DFT results

Formula  Symmetry  expt.  Functional  Remark  Result
Sc4RhIn12  Im-3m  -  r2SCAN  metallic, and in good metals electrons carry most of the heat  bulk over shear modulus 2.32; longitudinal sound speed 3.99 km/s; transverse sound speed 2.09 km/s; mean sound speed 2.34 km/s; Debye temperature 246 K; minimum lattice thermal conductivity 0.57 W/(m K)
CuAl  P6/mmm  CuAl (C2/m): volume = 14.03 Å³/atom (diffraction)  r2SCAN  -  volume 14.9 Å³ per atom